{"formula": "cubic CsPbCl3", "sg": "Pm-3m, #221", "case": "under biaxial strain of +1.6% in the (001) plane, other dimensions fixed", "xc": "HSE06@PBE", "calculated band gap [eV]": 2.89}
{"formula": "rutile ZnF2", "sg": "P42/mnm", "case": "+1.6% uniaxial strain along [100]", "measured": "unstrained ZnF2 (P42/mnm): band gap = 7.0 eV", "xc": "HSE06@PBE", "calculated band gap [eV]": 6.05}
{"formula": "PbZnTe2", "sg": "R-3m, #166", "xc": "vdW-DF-cx", "calculated band gap [eV]": 0.00}
{"formula": "MgZnO2", "sg": "Cm, #8", "measured": "Mg0.5Zn0.5O (alloy): band gap = 4.5 eV (film)", "xc": "HSE06+D3(BJ)-ATM", "calculated band gap [eV]": 3.79}
{"formula": "Ga5AlAs6", "sg": "Pm, #6", "case": "in the Ga5AlP6 lattice", "xc": "DFT (PBEsol)", "calculated band gap [eV]": 1.10}
{"formula": "Al3GaBi4", "sg": "P-43m, #215", "case": "(001) biaxial strain, ε = +0.5%", "xc": "HSEsol", "calculated band gap [eV]": 0.17}
{"formula": "Ta4CN2", "sg": "I4/mmm, #139", "xc": "r2SCAN meta-GGA", "calculated band gap [eV]": 0.00}
{"formula": "InGa5P6", "sg": "Cm, #8", "case": "shear strain of +2.4% between the [100] and [001] directions", "xc": "HSE06@PBE", "calculated band gap [eV]": 1.80}
{"formula": "NaLaSn2O6", "sg": "I-42m, #121", "xc": "HSE06 hybrid DFT", "calculated band gap [eV]": 3.63}
{"formula": "CuAu-ordered AlInAs2", "sg": "P-4m2, #115", "case": "(001) biaxial strain, ε = +2.4%", "xc": "DFT (PBE)", "calculated band gap [eV]": 0.65}
{"formula": "AgIn", "sg": "P-6m2, #187", "case": "-2% uniaxial deformation along [11-20]", "xc": "DFT-LDA", "calculated band gap [eV]": 0.00}
{"formula": "vacancy-ordered double perovskite Rb2TeCl6", "case": "(001) biaxial strain, ε = -2.4%", "measured": "unstrained Rb2TeCl6 (Fm-3m): optical gap = 2.38 eV (300 K, diffuse reflectance)", "xc": "DFT (PBEsol)", "calculated band gap [eV]": 2.51}
{"formula": "CdTiO3", "sg": "R3c, #161", "measured": "CdTiO3 (Pnma): band gap = 2.8 eV (powder, diffuse reflectance)", "xc": "mBJ", "calculated band gap [eV]": 3.52}
{"formula": "BaPO3", "sg": "P21/c", "case": "-1.5% uniaxial strain along [100]", "xc": "HSE06@PBE", "calculated band gap [eV]": 6.66}
{"formula": "CsLi3S2", "sg": "P-3m1, #164", "case": "(0001) biaxial strain, ε = +2%", "xc": "PW91", "calculated band gap [eV]": 2.66}
{"formula": "Sr2ZrSnO6", "sg": "I4/m, #87", "xc": "HSE03", "calculated band gap [eV]": 5.28}